Computed values

formula; functional; remark; E_f [eV per atom]; experimental value
C54-TiSi2; GGA-PBE; doubtful: it includes the strain energy of another functional's geometry; -0.5; formation enthalpy = -170 kJ/mol (give or take 0.029, by high-temperature calorimetry)